Simulation summary

* B20 CoSi: LAK lattice constant a 4.431 Å [experimental value: a = 4.447 Å (FeSi type (B20), X-ray diffraction)]
* Cs2CdSn3Se8 (P212121): revPBE (remark: it relaxed far from the starting structure) volume 43 Å³ per atom [experimental value: volume 33.44 Å³/atom (293 K, diffraction)]
* Bi2Ge3O9 (P63/m): BEEF-vdW calculated band gap 3.2 eV
* Co2B (I4/mcm): BEEF-vdW spin moment of Co 1.24 μB [experimental value: ordered moment 0.764 μB (for Co, saturation magnetization)]